DFT results

formula  space group  system  functional  remark  result  experiment
Mo<sub>2</sub>FeB<sub>2</sub> (molybdenum iron boride)  P4/mbm  -  GGA-PBEsol  doubtful  E<sub>MAE</sub> (easy axis > 0) 0.014 meV/atom; magnetocrystalline anisotropy constant K (K > 0 for an easy axis) 0.218 MJ/m³  -
Mn6NiAs2  P-62m  -  vdW-DF2  doubtful  net magnetic moment μ 0.23 μB per atom  -
TaP (tantalum phosphide)  I4<sub>1</sub>md  -  PET-OMat-S (machine-learned potential)  -  average volume per atom 15.9 Å^3/atom  -
Mg<sub>2</sub>Rh<sub>2</sub>Ga<sub>3</sub> intermetallic  C2/m  -  SevenNet-l3i5 (machine-learned potential)  doubtful: it relaxed to a cell whose proportions differ from the given one's by over 8%; without LO-TO splitting  maximum zone-center phonon frequency (no LO-TO splitting) 226 cm^-1  -
wakefieldite (YVO<sub>4</sub>)  -  -  SCAN+rVV10  -  calculated band gap 3.38 eV  band gap 3.5 eV (host of activated phosphor)
ordered GaTe<sub>0.5</sub>S<sub>0.5</sub>  P-3m1  uniaxial [1-100] strain of +1.6%  rev-vdW-DF2  -  strain energy 1.220 meV/atom; σ (uniaxial, tension positive) 1.101 GPa  -
Sn<sub>3</sub>Ge<sub>3</sub>Se<sub>5</sub>Te  P4mm  (001) in-plane biaxial strain of +1.6%  AM05  -  average volume per atom 25.9 Å^3/atom  -
ordered MoS<sub>0.25</sub>Se<sub>0.75</sub>Te  Cm  under +3.6% shear between [010] and [100]  r2SCAN+rVV10  -  conduction-band effective mass 0.63 m₀  -
CoSb2-type IrN<sub>2</sub>  -  (100) in-plane biaxial strain of -1.5%  GGA-PBEsol  -  conduction-band effective mass 1.59 m₀  -
ordered Cd<sub>0.8</sub>Hg<sub>0.2</sub>S<sub>0.6</sub>Te<sub>0.4</sub>  Cm  -  r²SCAN  -  ΔE<sub>f</sub> -0.59 eV/atom  -
MgHgS2  P3m1  -  DFT-LDA  -  lowest Γ-point phonon frequency excluding acoustic modes (imaginary reported as negative) 37.89 cm^-1  -
LaCu<sub>3</sub>Al<sub>2</sub> intermetallic  P6/mmm  -  vdW-DF-cx  doubtful  electronic density of states near the Fermi level (within about 0.2 eV) 0.430 states/eV per atom  -
BaTiRuO6  P-31c  -  SevenNet-0 (machine-learned potential)  -  K<sub>0</sub> 75 GPa  -
C<sub>2</sub>Cl<sub>4</sub>N<sub>3</sub>P  Cmcm  external pressure of 6 GPa  r2SCAN+D3(BJ)-ATM  -  average volume per atom 15.6 Å^3/atom  -
ordered Mg<sub>0.5</sub>Zn<sub>0.5</sub>O  I-42d  (001) in-plane biaxial strain of +1.5%  DFT-LDA  -  conduction-band effective mass 0.27 m₀  -
C<sub>4</sub>H<sub>10</sub>Cl<sub>2</sub>N<sub>10</sub>Zn  C2/c  -  r²SCAN  -  calculated minimum direct energy gap 4.713 eV  -
Ni<sub>3</sub>Pt<sub>4</sub>Cu intermetallic  P4/mmm  -  MACE-MPA-0 (machine-learned potential)  without LO-TO splitting  maximum zone-center phonon frequency (no LO-TO splitting) 227 cm^-1  -
TaNbS<sub>5</sub> (tantalum niobium sulfide)  P4/nmm  -  MACE-MPA-0 (machine-learned potential)  doubtful: it relaxed to a cell whose proportions differ from the given one's by over 8%  average volume per atom 27.4 Å^3/atom  -
Rh<sub>5</sub>Fe intermetallic  P4/mmm  -  HSE  -  calculated band gap 0.00 eV  -
Pd<sub>2</sub>CoNiSb<sub>8</sub> (palladium cobalt nickel antimonide)  P-1  (001) in-plane biaxial strain of +1.5%  r²SCAN  -  average volume per atom 22.1 Å^3/atom  -
ZrV<sub>3</sub> intermetallic  P4/nmm  -  GGA-PBEsol  -  K<sub>0</sub> 134 GPa  -
CaC<sub>4</sub>O<sub>4</sub>  I4<sub>1</sub>/amd  uniaxial [100] strain of -1.6%  r²SCAN  -  average volume per atom 13.4 Å^3/atom  -
cubic Heusler Mn<sub>3</sub>Ga  -  (111) in-plane biaxial strain of +1%  r²SCAN  -  electronic density of states near the Fermi level (within about 0.2 eV) 0.590 states/eV per atom; ⟨v<sub>F</sub>⟩ 4.015 10⁵ m/s; spin polarization near the Fermi level -7.71 %; max. atomic spin moment m<sub>s</sub> 3.715 μ_B  unstrained Mn3Ga (I4/mmm): ordered moment 2 μB (powder, for Mn, neutron diffraction)
SBr<sub>3</sub>  Cm  -  vdW-DF  -  average volume per atom 33.3 Å^3/atom  -
ZrGeO<sub>4</sub>  I-4m2  -  HSE  -  ΔE<sub>f</sub> -2.52 eV/atom  -
LiGeBiSe<sub>3</sub>  P3m1  ordered P3m1 structure with 50% unlike-atom pairs  r²SCAN  -  average volume per atom 24.0 Å^3/atom  -
BaCaSbBr  R-3m  -  GGA-PBEsol  -  G<sub>Hill</sub> 13.54 GPa; Hill-averaged Young's modulus 35.40 GPa; C<sub>11</sub> 48.55 GPa; C<sub>12</sub> 26.89 GPa; C<sub>13</sub> 22.27 GPa  -
Hf<sub>3</sub>S<sub>4</sub>SeTe  P3m1  (0001) in-plane biaxial strain of +1.6%  r2SCAN+D3(BJ)  -  ε<sub>⊥</sub> (normal to the (0001) plane) -0.800 %  -
PdPtNi<sub>4</sub>B<sub>2</sub> (palladium platinum nickel boride)  Amm2  -  optB88-vdW  -  electronic density of states near the Fermi level (within about 0.2 eV) 0.634 states/eV per atom  -
Nb2TaAl  P4/mmm  -  rSCAN  -  calculated band gap 0.00 eV  -
ordered Ba<sub>0.25</sub>Sr<sub>0.75</sub>AuPb  C2/m  at the lattice parameters of BaSr<sub>3</sub>Au<sub>4</sub>Sn<sub>4</sub>  vdW-DF2  -  electronic density of states near the Fermi level (within about 0.4 eV) 0.658 states/eV per atom  -
KMnSb (potassium manganese antimonide)  P4/nmm  -  PBEsol+U+SOC  -  calculated band gap 1.04 eV  -